Computed values

We ran harmonic transition-state theory on optB88-vdW//rev-vdW-DF2 on the reaction N2H4* → 2 NH2* on Cu(111) (remark: the same calculation in rev-vdW-DF2 missed its lab check on barriers) and found that its lg(k_fwd/s⁻¹) at 200 °C is 6.0, its lg(k_fwd/s⁻¹) at 300 °C is 7.2, its lg(k_fwd/s⁻¹) at 400 °C is 8.1, its log10 of the reverse rate constant in s⁻¹ at 300 °C, per site at unit coverages is -0.8 and its common logarithm of the reaction probability per molecule striking the surface from the gas at 300 °C is -1.8.

We ran r2SCAN+rVV10//rev-vdW-DF2 on loss of one Cl atom from adsorbed SiClCH3 to the surface, forming SiCH3* and Cl*, on Si-terminated NiSi2(111) (remark: not checked against measurements) and found that its reaction energy for separately adsorbed reactants and products is -0.33 eV.

We ran ωB97M-V without VV10//ωB97X-D3(BJ) on gaseous CrBr4 (name: chromium tetrabromide) and found that its μ_tot is 0.00 D.

When orthorhombic Pca2₁ HfO2 (clamped to the polar phase's (001) plane at +3% biaxial strain, in its own lowest orientation) is calculated with r2SCAN+rVV10 (remark: not checked against measurements), the relative energy with respect to the ferroelectric Pca2_1 film is -23.3 meV per formula unit.

We ran r²SCAN on Mo2N [I41/amd] (remark: the lattice has imaginary phonons at 295 K in one or more functionals) and found that its a-axis lattice constant is 4.2546 Å and its lattice parameter c is 7.9265 Å. In experiments on it, a = 4.2, c = 8 Å (diffraction).

When an O atom (bonded to 3 In; 2.93 Å from the defect) at an O vacancy holding one H (charge -1; as H on metal; the missing O was bonded to 1 In, 1 Ga and 1 Zn; nearest metals Ga at 1.4 Å, In at 1.7 Å, Zn at 2.2 Å, Zn at 3.3 Å and In at 3.5 Å) in amorphous InGaZnO4 is calculated with r²SCAN (remark: not checked against measurements; a learned potential made the glass; metals trap two of the electrons, and in HSE06 such forms are almost never as stable as charge +1; without the cell's charged background, about 0.2 eV higher per unit of positive charge; with the core hole its sign may differ), the initial-state O 1s core-level shift (CLS) from the mean O binding energy in the defect-free film is -0.36 eV and the defect-induced initial-state shift in the O 1s binding energy of the same atom is 0.03 eV.

We ran r²SCAN on oxygen vacancy with incorporated nitrogen near the interface between amorphous HfO2 and the amorphous InGaZn4O7 beneath it (6.7 Å into the amorphous InGaZn4O7 from interface 1) (remark: one site in one model; not checked against measurements) and found that its binding energy of N relative to a free N atom (positive if bound), charge state 0 before and after binding is 4.10 eV.

When the cleavage of an isolated Pd(CO)⁺ ion into CO⁺ and a neutral palladium atom is calculated with ωB97M-V//ωB97X-D3(BJ) (remark: not checked against measurements), the D(0 K) is 7.39 eV.

When a surface Mo atom (bonded to 10 Mo, and to Cl of the adsorbate; level with the adsorbate-free surface's top heavy atom; one of 6 alike) beside intact adsorbed TiCl4 on pristine molybdenum (110) substrate (coverage 0.89 per nm²) is calculated with r2SCAN ΔSCF on r2SCAN+rVV10 geometries (remark: its lab check passed, but had no case like this; partly dissociated, with a bond stretched by over 18%; at best metastable, as a reacted form is lower), the molybdenum 3d5/2 electron binding energy below the Fermi level after calibration against a single experimental peak is 227.73 eV, the XPS chemical shift of Mo 3d5/2 from the substrate component is -0.17 eV, the Mo 3d5/2 initial-state shift vs. the substrate line is 0.00 eV and the relaxation contribution to the Mo 3d5/2 chemical shift with respect to the substrate peak is -0.17 eV.

We ran r2SCAN + T-matrix and Boltzmann transport on W_Ge in zinc-blende GeSi [F-43m, #216] (ordered model, neutral, 2 unpaired electrons, 1e20 defects/cm³) (remark: this method missed its lab check; leaves out scattering by the defect's spin or reorientation; the real, disordered material conducts heat much less well) and found that its drop in κ_lat at room temperature is 68 % and its 1/κ_defective − 1/κ_pristine at room temperature is 17 m K/kW.

When the H-transfer step from adsorbed BH2Cl to the Rh(111) surface, BH2Cl* → BHCl* + H* is calculated with rev-vdW-DF2 (remark: not checked against measurements), the reaction energy for separately adsorbed reactants and products is 0.26 eV.

We ran r2SCAN+rVV10//rev-vdW-DF2 on AlCl adsorbed on Co(0001) (remark: the same calculation in rev-vdW-DF2 missed its lab check on binding energies) and found that its Gibbs adsorption energy within the harmonic approximation at 200 °C and 10 Pa is -1.92 eV, its Gibbs adsorption energy within the harmonic approximation at 300 °C and 10 Pa is -1.70 eV and its Gibbs adsorption energy within the harmonic approximation at 400 °C and 10 Pa is -1.47 eV.

We ran PBE0-D3(BJ)//ωB97X-D3(BJ) on the gas-phase dissociative ionization e⁻ + HfCl2(NEtMe) → HfCl2⁺ + NEtMe + 2 e⁻ (remark: not checked against measurements) and found that its 0 K thermochemical limit for the reaction is 11.48 eV.

When the gas-phase dissociative ionization e⁻ + Al(NH2) → Al + NH2⁺ + 2 e⁻ is calculated with ωB97M-V//ωB97X-D3(BJ) (remark: not checked against measurements), the 0 K thermochemical limit for the reaction is 15.54 eV.

When gaseous GaH2(NHMe) (name: dihydrido(methylamido)gallium) is calculated with binary-encounter-Bethe (BEB) theory on Hartree-Fock orbitals with an ωB97M-V threshold (remark: not checked against measurements), the maximum total electron-impact ionization cross section is 9.00 Å² and the electron energy at the peak of the ionisation cross section is 74 eV.

We ran RPA+rSE@PBEsol//r2SCAN+rVV10 on SiCl4 on hydroxylated β-Ga2O3(010) (5.8 terminal and 5.8 bridging OH per nm²) (coverage 0.73 per nm², intact) (remark: not checked against measurements; at best metastable, as a reacted form is lower in r2SCAN+rVV10; a bond of the surface opens) and found that its electronic adsorption energy ΔE_ads, exothermic negative is -1.09 eV.

When the SiF2CH3* → SiFCH3* + F* step on ruthenium/silicon-terminated CsCl-type RuSi(110) is calculated with r2SCAN+rVV10//rev-vdW-DF2 (remark: not checked against measurements), the reaction energy for separately adsorbed reactants and products is 0.71 eV.

When the reaction CH2CH* → C2H2* + H* on Al/Sc-terminated Al3Sc(111) is calculated with harmonic transition-state theory on RPBE//rev-vdW-DF2, the lg(k_fwd/s⁻¹) at 200 °C is 9.1, the lg(k_fwd/s⁻¹) at 300 °C is 9.7, the lg(k_fwd/s⁻¹) at 400 °C is 10.2 and the log10 of the reverse rate constant in s⁻¹ at 300 °C, per site at unit coverages is 6.6.

When the C_N-Ti_Al associate in wurtzite AlN [P63mc, #186] (in its lowest form at each charge) is calculated with DD-r2SCAN (remark: not checked against measurements), the defect relaxation volume for q = 0 is 5.9 Å³, the rate of change of formation energy with (001) in-plane biaxial tensile strain at charge 0 is -190 meV/% and the strain derivative of the defect formation energy under uniaxial tension along [100], charge state 0 is -67 meV/%.

When BaSb2 [P21/m, #11] (r2SCAN structure, axes b < a < c) is calculated with LAK + Boltzmann transport with a constant mean free path (remark: the same calculation in r2SCAN missed its lab check; without dispersion, so weakly bound layers or chains may lie too far apart; its Fermi surface is small, so slight doping could change this greatly), the low-field ordinary Hall constant at 295 K, averaged over field directions (positive if hole-like) is -497 ×10⁻¹⁰ m³/C.

When orthorhombic Pca2₁ ZrO2 ((111) film at -3% biaxial strain, single domain, axis 1 the long one and 3 along the polarization as counted from fluorite) is calculated with r2SCAN+rVV10 (remark: not checked against measurements), the effective d33 of a film clamped by its substrate, along the film normal is -4.55 pm/V.

When a short-circuited metal-ferroelectric-metal capacitor with (001)-oriented Pca21 ZrO2 and IrAl(110) electrodes (8 cation planes thick, CsCl-type IrAl strained to fit the film, abrupt single-domain model, polarization counted from cubic fluorite, planes counted from the interface that the polarization points away from) is calculated with r2SCAN+rVV10 (remark: not checked against measurements), the electronic density of states D(EF) in cation layer 1 is 0.052 per eV per cation, the electronic density of states D(EF) in cation layer 2 is 0.0020 per eV per cation, the electronic density of states D(EF) in cation layer 3 is 0.00014 per eV per cation, the electronic density of states D(EF) in cation layer 4 is 1.1e-05 per eV per cation, the electronic density of states D(EF) in cation layer 5 is 2.1e-05 per eV per cation and the electronic density of states D(EF) in cation layer 6 is 0.00026 per eV per cation.

When ZrSi with an amorphous structure (melt-quenched) is calculated with r2SCAN on PBEsol geometries (remark: a learned potential made the glass), the rough relative contribution of zirconium to the PDOS at the Fermi level is 87 % and the rough relative contribution of silicon to the PDOS at the Fermi level is 13 %.

When the etch step (*CH2)(*O)2SiF + HCl(g) → (*CH2)(*O)SiClF + *OH (HCl breaking the Si-O back bond; CH2 in place of one of the site's O neighbours) on α-cristobalite SiO2(101) with 4.9 single silanols per nm² (1.63 nm² cell) is calculated with rev-vdW-DF2//r2SCAN+rVV10 (remark: not checked against measurements), the reactant adsorption energy (negative if bound) is -0.33 eV, the ΔE (separated reactants → product) is 0.81 eV and the E(product) − E(separated reactants) at the best site found is 0.14 eV.

When the process H2O2 + SiF(OH)2(OSiH3) → SiF(OH)2(OOH) + SiH3(OH) in the aqueous phase (undissociated molecules at 1 mol/L in pure water, no explicit solvent) is calculated with r2SCAN-D4/SMD//B3LYP-D4 (remark: checked against only a few measurements), the free-energy change ΔG from reactants to products at 25 °C is 30.2 kJ/mol.

We ran r2SCAN+rVV10 on HfCp(NMe2)3 adsorbed on bare monoclinic WO3(001) (coverage 0.92 per nm², intact) (remark: the gap nearly closes, so it's sensitive to the cell and method) and found that its nonlocal dispersion component of E_ads is -0.84 eV.

When a Zn atom (bonded to 4 O at 1.89 to 2.03 Å) in amorphous Ga-Zn oxide (Ga:Zn = 1:5) (defect-free, quenched sample 1) is calculated with LAK on r2SCAN geometries (remark: such values missed their lab check; a learned potential made the glass), the C_Q(⁶⁷Zn) is -6.4 MHz.

When the gas-phase dissociation GaMe(OMe)2 → GaMe(OMe) + OCH3 is calculated with B2GP-PLYP-D3(BJ)//ωB97X-D3(BJ) (remark: not checked against measurements), the bond dissociation energy at 0 K is 3.90 eV.

We ran PBE0-D3(BJ)/SMD//B3LYP-D4 on the attack of HF(aq) that breaks the Si–N bond of SiH(OH)2-NHSiH3 (a cluster representing silicon nitride) (3 further explicit waters, etchant at 1 mol/L, associative path) (remark: this method missed its lab check) and found that its ΔGRC relative to isolated reactants (T = 25 °C) is 16.6 kJ/mol, its ΔG of TS1 for Si-F bond formation at 25 °C with respect to the separate reactants is 52.8 kJ/mol, its G_rel of the intermediate (adduct, 25 °C, separated reactants as reference) is -13.3 kJ/mol, its ΔG of TS2 vs. separated reactants (Si–N cleavage, 25 °C) is -4.3 kJ/mol and its free energy of the product complex with respect to the isolated reactants at 25 °C is -40.5 kJ/mol.

When the decomposition of chemisorbed or physisorbed CH3N(CH2)CHCHNCH3 to surface-bound CH3N(CH)CHCHNCH3 and H on Co/Si-terminated CoSi(100) is calculated with r2SCAN+rVV10//rev-vdW-DF2 (remark: not checked against measurements; the slab's lower magnetic state isn't used), the reaction energy for separately adsorbed reactants and products is 0.22 eV.

When formation of the Br⁺ fragment ion from gaseous CBr2I⁺ by neutral loss of CBrI is calculated with ωB97M-V//ωB97X-D3(BJ) (remark: not checked against measurements), the D(0 K) is 6.38 eV.

We ran ωB97M-V/SMD//B3LYP-D4 on Si–Ge oxidation by H2O2(aq) in SiGe modeled as the Si(GeH3)F2-GeH3 cluster (3 further explicit waters, etchant at 1 mol/L, multistep oxidation) (remark: this method missed its lab check; ωB97M-V's barriers for Ge and SiGe are far above those from measured etch rates) and found that its activation free energy at 25 °C (largest rise from the reactants or any earlier minimum) is 76.2 kJ/mol, its log10 of the pseudo-first-order Eyring rate constant per bond in s⁻¹ at 25 °C and 1 mol/L etchant is -0.6 and its log10 k_Eyring (second order, per bond, k in L mol⁻¹ s⁻¹, dilute limit, 25 °C) is -0.6.